## hexagonal Ce₃AcTe₂F₈ (space group #187)
r²SCAN+U results
remark: the magnetic order is undecided
net magnetic moment: 0.21 μB/atom

## Cr2TiSnO8 (space group Imm2)
r²SCAN+U results
formation energy: -2.28 eV/atom

## monoclinic ZnCo(SeO₃)₂ (space group #14)
r²SCAN+U results
density: 5.50 g/cm³

## TmCrO4 (space group I41/amd)
r²SCAN+U results
remark: 4f moments left out
largest atomic moment: 0.81 μB
magnetisation: 0.15 T
lead of parallel spins over the best other order: 5 meV per magnetic atom

## cubic Sr₂CrMoO₆ (space group #225)
GGA-PBE results
net magnetic moment: 0.20 μB/atom

## orthorhombic Y₂NiZnSi₂ (space group #25)
r²SCAN results
net magnetic moment: 0.00 μB/atom

## rhombohedral Al₃VO₆ (space group #146)
GGA-PBE results
volume: 9.2 Å³/atom

## cubic VOs (space group #221)
GGA-PBE results
shear modulus: 116 GPa
Young's modulus: 307 GPa

## tetragonal RbMo₂F₇ (space group #139)
r²SCAN+U results
volume: 13.9 Å³/atom

## tetragonal NaFeAs (space group #129)
GGA-PBE results
density: 4.66 g/cm³
energy above competing phases: -22 meV/atom
cohesive energy: 3.30 eV/atom
states at Fermi level: 0.18 per eV per atom

## tetragonal LiMnS₂ (space group #122)
r²SCAN results
net magnetic moment: 1.00 μB/atom

## rhombohedral TlSrPbTaO₆ (space group #146)
mBJ results
calculated excess of the least direct gap over the band gap in mBJ: 0.24 eV

## CsKFe2O4 (space group P21)
r²SCAN results
volume: 17.0 Å³/atom

## trigonal Eu₂NBr (space group #164)
r²SCAN results
volume: 22.4 Å³/atom

## rhombohedral Li₂SrMgF₆ (space group #146)
HSE results
formation energy: -3.48 eV/atom

## orthorhombic CaAl₂F₈ (space group #21)
HSE results
formation energy: -3.77 eV/atom

## tetragonal Rb₂FeF₆ (space group #139)
GGA-PBE results
largest atomic moment: 2.99 μB
magnetisation: 0.28 T

## tetragonal Y₄AsP₂ (space group #139)
r²SCAN results
net magnetic moment: 0.00 μB/atom

## monoclinic FeOF (space group #5)
r²SCAN+U results
volume: 12.3 Å³/atom

## cubic SnReF₆ (space group #225)
r²SCAN results
net magnetic moment: 0.00 μB/atom

## cubic Ba₂CaPoO₆ (space group #225)
r²SCANh results
calculated least direct gap: 3.29 eV
calculated band gap with spin-orbit coupling: 3.33 eV
density: 6.56 g/cm³
energy above competing phases: 5 meV/atom

## TbNbO4 (space group I41/amd)
r²SCAN results
volume: 14.7 Å³/atom
measured: TbNbO4 (C2/c): volume 12.99 Å³/atom (296 K, diffraction)

## rhombohedral Li₂Pd₂Sn (space group #160), compare: mixture
RPBE results
volume in RPBE: 16.33 Å³ per atom
formation energy in RPBE: -0.551 eV per atom

## rhombohedral CsCd₄Sb₃ (space group #166)
r²SCAN+rVV10 results
calculated band gap: 0.00 eV

## Rb2Tl8S5 (space group I422)
GGA-PBEsol results
formation energy: -0.46 eV/atom

## cubic LiTl₂YCl₆ (space group #225)
r²SCAN+rVV10 results
formation energy: -2.01 eV/atom

## NaCl-type ScS
GGA-PBE results
shear modulus: 53 GPa
Young's modulus: 134 GPa

## tetragonal CsNdNb₂O₇ (space group #123)
HSE results
remark: 4f levels left out
calculated band gap: 2.99 eV
measured: CsNdNb2O7 (phase not stated): band gap 3.64 eV (powder)

## orthorhombic FeCl₂ (space group #36)
r²SCAN+U+rVV10 results
calculated band gap: 2.70 eV

## orthorhombic ordered Na₀.₅Li₀.₅CuS (space group #26)
r²SCAN results
density: 3.15 g/cm³
energy above competing phases: 59 meV/atom
cohesive energy: 3.53 eV/atom

## CdI2-type TiCl₂
r²SCAN+U+rVV10 results
largest atomic moment: 1.54 μB
magnetisation: 0.00 T
lead of parallel spins over the best other order: -30 meV per magnetic atom

## rhombohedral Sr₃Ho₄O₉ (space group #155)
HSE results
remark: 4f levels left out
calculated band gap: 4.91 eV